Simulation summary

When Cd₄S₂SeTe in Cm, monoclinic (uniaxial strain ∥ [010]: -1.5%) is calculated with DFT-PBEsol, the volume is 28 Å³ per atom. When Nb₃Zr₂N₅ in R3̄m, rhombohedral (under 20 GPa) is calculated with DFT-PBEsol, the volume is 10 Å³ per atom. We ran DFT-PBE on Cd₂Cu₃Co₃N₂ in P4̄m2, tetragonal (+0.8% biaxial strain parallel to (001)) and found that its volume is 12 Å³ per atom. In experiments on LiV2O5 (Cmcm), the volume is 12.53 Å³/atom (diffraction). We ran AM05 on δ-LiV2O5 in Cmcm and found that its volume is 13 Å³ per atom. As measured, unstrained LiZnP (F-43m) has a volume of 16.08 Å³/atom (diffraction). We ran DFT-PBEsol on half-Heusler lithium zinc phosphide (uniaxial strain ∥ [001]: -0.5%) and found that its volume is 15 Å³ per atom. We ran DFT-PBE on Ni₂Zr₅Dy₄As₄ in P4/mbm, tetragonal and found that its volume is 21 Å³ per atom. When AlInCu₂O₄ in P3̄m1, trigonal (uniaxial strain ∥ [11̄00]: +3.6%) is calculated with DFT (r2SCAN), the volume is 12 Å³ per atom. When HgMg₂S₂Se in Cm, monoclinic is calculated with DFT (LDA), the volume is 24 Å³ per atom. We ran DFT-PBE on ordered Sn₀.₁Si₀.₄Ge₀.₅ in R3m, rhombohedral and found that its volume is 23 Å³ per atom. We ran DFT-PBE on NbTaLu₂O₈ in P2, monoclinic (-2.4% biaxial strain parallel to (010)) and found that its volume is 12 Å³ per atom. When IrVSi in P6̄2m, hexagonal is calculated with DFT-PBE, the volume is 14 Å³ per atom. When ordered GaP₀.₂₅As₀.₇₅ in P4̄m2, tetragonal is calculated with DFT (r2SCAN), the volume is 22 Å³ per atom.